We ran PBEsol+DMFT on CoCuSn2 (space group P-6m2) and found that its largest screened d-shell local moment in the paramagnetic phase is 0.255 μB, its largest instantaneous d-shell moment m_inst is 1.388 μB and its m*/m_band is 1.337.
When L12 UPb3 is calculated with vdW-DF2 (remark: not the ground state), the density of states within about 0.4 eV of the Fermi energy is 2.026 states/eV per atom, the spin polarisation of the electronic states near the Fermi level is 63.69 % and the maximum site-projected spin moment is 2.389 μB. Experimentally, it has an ordered moment of 1.7 μB (polycrystal, for U, 4.2 K, powder neutron diffraction).
When the (110) surface of PdAsO4 (space group I41md) (4.6 Å film) is calculated with r2SCAN meta-GGA, the vacuum work function is 7.36 eV.
When In3GaP2Sb2 (space group Pm) is calculated with DFT (PBEsol), the density of states within about 0.4 eV of the Fermi energy is 0.117 states/eV per atom.